Computed values

When SrO (Fm-3m) is measured, the volume is 17.18 Å³/atom (diffraction). Within HSE06, SrO (space group P42/mnm) is found to have an average volume per atom of 22.6 Å³ per atom.
Ag4Zn2Al (space group Cmmm) was studied in PBEsol, where its average volume per atom equals 16.5 Å³ per atom.
Within HSE06+D3(BJ), ZrPtSSe3 (space group P3m1) is found to have an average volume per atom of 21.3 Å³ per atom.
Within r2SCAN+D3(BJ), HfPt2S6 (space group R-3) is found to have an average volume per atom of 20.4 Å³ per atom.
Mg3Nb2O8 (space group R-3m) was studied in r2SCAN, where its average volume per atom equals 12.0 Å³ per atom.
Cs3CuF6 (space group P-1) (at a pressure of 6 GPa) was studied in HISS, where its average volume per atom equals 18.1 Å³ per atom.
Ba4Te3O (space group Pm-3m) was studied in HSE06, where its average volume per atom equals 39.6 Å³ per atom.
Within PBEsol, Ca2CdSnN (space group P4/mmm) is found to have an average volume per atom of 21.0 Å³ per atom.
Al4TiSnO10 (space group Amm2) was studied in r2SCAN+D3(BJ)-ATM, where its average volume per atom equals 10.5 Å³ per atom.
Within OFR2, CdAsO2Cl (space group P21/m) is found to have an average volume per atom of 16.7 Å³ per atom.
HfZrRh2As2 (space group P-4m2) was studied in HSE06, where its average volume per atom equals 18.3 Å³ per atom.
Within PBEsol+D3(BJ)-ATM, CuScCl4 (space group I-4) is found to have an average volume per atom of 23.5 Å³ per atom.
Within r2SCAN+rVV10, Hf4Nb4ZnIn (space group Cmmm) is found to have an average volume per atom of 19.4 Å³ per atom.
Cs2PbF6 (space group P-3m1) (at a pressure of 3 GPa) was studied in LDA, where its average volume per atom equals 16.7 Å³ per atom.
Within OFR2, LiAuMoSe4 (space group I-4) is found to have an average volume per atom of 26.1 Å³ per atom.
Within optB88-vdW, CsK2At3 (space group P-3m1) is found to have an average volume per atom of 51.6 Å³ per atom.